We ran revPBE on rhombohedral S (remark: it relaxed far from the starting structure) and found that its volume is 61.6 Å³ per atom. As measured, S (R-3) has a volume of 24.10 Å³/atom (diffraction).
We ran rVV10 on USi3 [Pm-3m] and found that its lattice parameter a is 4.059 Å. Experiment gives it a = 4.035 Å (Cu3Au type).
When inverse spinel CoFe2O4 [Imma] is calculated with B3LYP, the volume is 10.7 Å³ per atom.
We ran DFT (r2SCAN) on monoclinic CsH2PO4 [P2_1/m] and found that its P-wave velocity is 3.45 km s⁻¹, its transverse elastic wave velocity is 1.83 km s⁻¹ and its θ_D is 239 K.
When Ag2PdO2 [Immm] is calculated with r2SCAN+D4, the lattice parameter a is 2.996 Å, the cell parameter along the b axis is 4.546 Å and the unit-cell parameter c is 9.856 Å. In the lab, it shows a = 3.008, b = 4.555, c = 9.898 Å (diffraction, on the paper's own axes).
We ran OFR2 on Ti2AlC MAX phase [P6_3/mmc] and found that its P-wave velocity is 8.71 km s⁻¹, its transverse elastic wave velocity is 5.46 km s⁻¹ and its θ_D is 747 K. Experimentally, Ti2AlC (P63/mmc) has a longitudinal speed of sound of 8.59 km/s (polycrystal, resonant ultrasound spectroscopy), a transverse speed of sound of 5.423 km/s (polycrystal, resonant ultrasound spectroscopy) and a Debye temperature of 746 K (211 MAX phase, calorimetric).
When sillenite-type Bi12SiO20 is calculated with DFT (PBEsol), the lattice parameter a is 10.072 Å. When it is measured, a = 10.104 Å (diffraction).
When Pb4Ga4GeS12 [P-42_1c] is calculated with r2SCAN+rVV10, the energy required to separate the solid into free neutral atoms is 3.86 eV atom⁻¹.
When L12 ScPt3 is calculated with r2SCAN+D4, the E_f is -1.13 eV atom⁻¹. Measurements on it find a formation enthalpy of -380 kJ/mol, or -0.98 eV/atom.
We ran r2SCAN+D3 on YAG (Y3Al5O12) [Ia-3d] (remark: the highest of several) and found that its ω_LO(Γ) is 864 1/cm.
We ran revPBE+D3 on MgAl2O4 spinel [Fd-3m] and found that its E_f is -2.96 eV atom⁻¹. Experimentally, it has a formation enthalpy of -2306.2 kJ/mol, or -3.4146 eV/atom (298 K).
We ran revPBE on pyrite-type NiS2 [Pa-3] and found that its C33 is 139 GPa, its C44 is 54.3 GPa and its C66 is 54.3 GPa.
We ran r2SCAN+rVV10 on YNiGe3 [Cmmm] and found that its energy required to separate the solid into free neutral atoms is 4.92 eV atom⁻¹.
When NaSc(SeO3)2 [Pnma] is calculated with rVV10, the E_f is -1.84 eV atom⁻¹.
We ran vdW-DF-cx on BiO(IO3) [Pca2_1] and found that its volume is 14.7 Å³ per atom. Experimentally, BiO(IO3) (Pca21) has a volume of 14.96 Å³/atom (296 K, diffraction).
When demicheleite-(Cl) (BiSCl) (on the r2SCAN+rVV10 structure) is calculated with TASK, the computed band gap E_g is 2.85 eV. In the lab, it shows a band gap of 1.89 eV (SbSI type).
When Pr3Ga3Ge2O10S3 [P-62c] (on the r2SCAN structure) is calculated with LC-ωPBE (remark: 4f levels left out), the computed band gap E_g is 9.89 eV.
We ran LAK on orthorhombic I and found that its P-wave velocity is 2.03 km s⁻¹, its transverse elastic wave velocity is 1.11 km s⁻¹ and its θ_D is 94.5 K. As measured, it has a Debye temperature of 105 K (calorimetric, at T about half the Debye temperature).
We ran r2SCANh on YCd4O(BO3)3 [Cm] and found that its lattice parameter a is 7.906 Å, its cell parameter along the b axis is 15.698 Å, its unit-cell parameter c is 3.483 Å and its lattice angle β is 100.02 degrees.
When Mn3O4 [I4_1/amd] is calculated with DFT (PBE), the E_f is -1.61 eV atom⁻¹. As measured, it has a formation enthalpy of -2.0548 eV/atom (298 K).
When NaBrO3 [P2_13] is calculated with BEEF-vdW, the E_f is -0.57 eV atom⁻¹. In the lab, it shows a formation enthalpy of -343 kJ/mol.
When AgPd(IO3)3 [P-1] (on the r2SCAN structure) is calculated with G0W0@r2SCAN, the computed E_g^dir is 3.54 eV.
When AlBr3 [P21/c] is calculated with LAK, the lattice parameter a is 7.560 Å, the cell parameter along the b axis is 6.922 Å, the unit-cell parameter c is 10.144 Å and the lattice angle β is 97.01 degrees.
We ran vdW-DF2 on MnP-type NiSi [Pnma] and found that its E_f is -0.23 eV atom⁻¹. In the lab, it shows a formation enthalpy of -89.6 kJ/mol (298 K).